## Zr₃Cu₂Zn (Fd3̄m, #227)
DFT-LDA results
average DOS within approximately ±0.4 eV of the Fermi level: 0.995 states/eV per atom

## MgSnO₃ (P4mm, #99)
vdW-DF results
electron band mass: 0.22 m₀

## CsRbSn₂I₆ (P4/mmm, #123)
PET-OMat-S (machine-learned potential) results
remark: without LO-TO splitting
highest-frequency Γ mode without LO–TO splitting: 110 1/cm

## wurtzite InP (P6₃mc, #186)
GLLB-SC results
calculated electronic band gap: 1.27 eV
expt.: InP (P63mc): band gap = 1.42 eV (nanostructure, 300 K, photoluminescence)

## Nb2O5 (Pbam), +1% uniaxial strain along [010]
r2SCAN meta-GGA results
remark: without LO-TO splitting
highest-frequency Γ mode without LO–TO splitting: 984 1/cm
expt.: unstrained Nb2O5 (H, P2/m): highest zone-centre phonon = 995 cm⁻¹ (298 K)

## MnSn2 (I4/mcm)
revTPSS results
average DOS within approximately ±0.2 eV of the Fermi level: 0.487 states/eV per atom
DOS spin polarization near EF: -29.58 %
max. atomic spin moment ms: 2.334 μ_B
expt.: ordered moment = 2.33 μB (for Mn)

## B2 MgRh
r2SCAN meta-GGA results
mean Fermi velocity ⟨vF⟩: 7.449 10⁵ m/s

## Ga₃AlAs₄ (Pmm2, #25), ε_biax = +1% in the (100) plane
PET-OMAD-S (machine-learned potential) results
lowest ω_opt(Γ) (< 0 if imaginary): 67.44 1/cm

## MgZn₃O₄ (I4̄2m, #121)
GGA-PBE results
calculated minimum vertical band gap: 1.300 eV
expt.: Mg0.25Zn0.75O (alloy, wurtzite, P63mc): band gap = 3.8 eV (film, 300 K, optical absorption)

## K3BrI2 (P4/mmm)
DFT-LDA results
hole effective mass (harmonic mean over directions): 0.728 m₀

## Cr₄S₃Se₃ (R3, #146), under uniaxial strain of -0.8% in the [0001] direction
GGA-PBEsol results
max. atomic spin moment ms: 2.585 μ_B
E_strain: 0.294 meV per atom
tension-positive uniaxial stress: -0.609 GPa

## Zn₃P₂ (Ia3̄, #206)
PBE+D3(BJ) results
calculated minimum vertical band gap: 0.365 eV
expt.: Zn3P2 (P42/nmc): band gap = 1.5 eV (300 K, direct)

## Al₃Ge₂ (P4/mbm, #127)
PET-OMat-S (machine-learned potential) results
formation energy: 0.17 eV/atom

## L12 FePt₃
r2SCAN meta-GGA results
remark: not the ground state
net magnetization: 1.18 μB per atom
expt.: Fe0.25Pt0.75 (alloy, Fm-3m): saturation moment per atom = 0.94 μB (4.2 K, magnetization)

## Cs₂NiO₂ (I4/mmm, #139), (001) biaxial strain, ε∥ = -2.4%, ε⊥ = 0
GGA-PBEsol results
remark: doubtful
hole effective mass (harmonic mean over directions): 2.408 m₀

## Ba2BiTaO6 (Amm2)
r2SCAN meta-GGA results
remark: doubtful
hole effective mass (harmonic mean over directions): 0.293 m₀

## WGeSi (I4mm, #107), ε_biax = +0.5% in the (001) plane
GGA-PBE results
average volume per atom: 14.7 Å^3/atom

## MgCdZnO3 (P3m1)
r2SCAN meta-GGA results
hole effective mass (harmonic mean over directions): 1.053 m₀

## Ge6SSe2Te3 (C2)
HSE06@PBE results
calculated electronic band gap: 0.61 eV

## Au₂In₃Sb (R3m, #160)
PET-OMat-S (machine-learned potential) results
bulk modulus B: 53 GPa

## zinc blende SiGe
GGA-PBE results
bulk modulus B: 75 GPa

## TiTaC₂ (R3̄m, #166), with the lattice vectors of HfTaC₂
GGA-PBEsol results
average DOS within approximately ±0.2 eV of the Fermi level: 0.329 states/eV per atom
mean Fermi velocity ⟨vF⟩: 6.311 10⁵ m/s

## RhCo (P6̄m2, #187), ε_biax = -1% in the (0001) plane
GGA-PBEsol results
average DOS within approximately ±0.2 eV of the Fermi level: 1.160 states/eV per atom
mean Fermi velocity ⟨vF⟩: 3.490 10⁵ m/s
DOS spin polarization near EF: -16.28 %
max. atomic spin moment ms: 1.939 μ_B

## YMnAl (P4/nmm, #129)
DFT-LDA results
net magnetization: 0.83 μB per atom

## Hf₂NiCu (Amm2, #38), ε_biax = +0.5% in the (001) plane
GGA-PBEsol results
average DOS within approximately ±0.2 eV of the Fermi level: 0.969 states/eV per atom
mean Fermi velocity ⟨vF⟩: 2.227 10⁵ m/s
E_strain: 0.355 meV per atom

## Mo₂S₃Se, 2D slab
GGA-PBEsol results
remark: doubtful
VBM depth below vacuum: 6.04 eV

## orthorhombic SiS₂, (001) biaxial strain, ε∥ = +2.4%, ε⊥ = 0
r2SCAN+D4 results
static k value: 4.7

## LuCu₂InO₄ (P3̄m1, #164)
GGA-PBEsol results
remark: doubtful
hole effective mass (harmonic mean over directions): 1.264 m₀

## PbHgS2 (R3m), at 3 GPa
SCAN results
calculated electronic band gap: 0.39 eV

## MgS (F-43m)
r2SCAN meta-GGA results
average volume per atom: 22.7 Å^3/atom
expt.: MgS (Fm-3m): volume = 17.61 Å³/atom (diffraction)

## Ti₂Pt₂GeSi (R3m, #160), ε_biax = +1.6% in the (0001) plane
GGA-PBE results
strain perpendicular to the (0001) plane: -1.158 %

## TiNbRu₂ (Fm3̄m, #225)
GGA-PBEsol results
remark: without LO-TO splitting
highest-frequency Γ mode without LO–TO splitting: 216 1/cm